formula	space group	system	theory	remark	calculated direct band gap [eV]	measured
Ca4PrO(BO3)3	Cm	-	r2SCAN0	4f levels left out	7.17	-
tetragonal CsPb2Br5	-	-	HSE06+D3	-	4.10	-
tolbachite (cupric chloride)	C2/m	-	r²SCAN	-	1.26	-
cadmium telluromolybdate (CdMoTeO6)	P-421m	geometry from r2SCAN plus rVV10 nonlocal correlation	G0W0 from r2SCAN, plus r2SCAN's shift by spin-orbit coupling	-	5.01	band gap = 3.59 eV (tetragonal)
cesium hexafluorohafnate (Cs2HfF6)	P-3m1	-	r2SCAN0	-	10.89	-
Ba2YInSe5	Cmc21	geometry from r2SCAN plus rVV10 nonlocal correlation	r2SCAN0	-	2.96	band gap = 2.31 eV (powder, diffuse reflectance)
copper zinc tin sulfide (Cu2ZnSnS4)	I-4	-	r²SCAN	-	0.47	-
wurtzite-stannite Li2CdGeS4	-	geometry: r2SCAN	TASK	-	3.78	band gap = 3.05 eV (powder, diffuse reflectance)
CsCuZrS3	Cmcm	-	PBE	-	0.67	band gap = 1.42 eV (diffuse reflectance)
LiCu3TiS4	P-43m	geometry: r2SCAN	B3LYP	-	3.38	-
Cs3Cu2I5	Pnma	-	HSE06+D3	-	3.98	band gap = 3.8 eV (single crystal)
alpha-cadmium phosphide	-	-	r2SCAN0	-	1.56	band gap = 0.55 eV (tetragonal)